Simulation summary

Task: estimate the PBEsol result for α-Zr (space group P63/mmc, no. 194) (pressurized to 1.5 GPa).
Answer: V/N 22.2 Å3/atom
In experiments on Zr (P63/mmc) at ambient pressure, the volume is 23.28 Å³/atom (diffraction).

Q: What does PBE give for Al2Sn (space group Fm-3m)?
A: The V/N is 25.1 Å3/atom.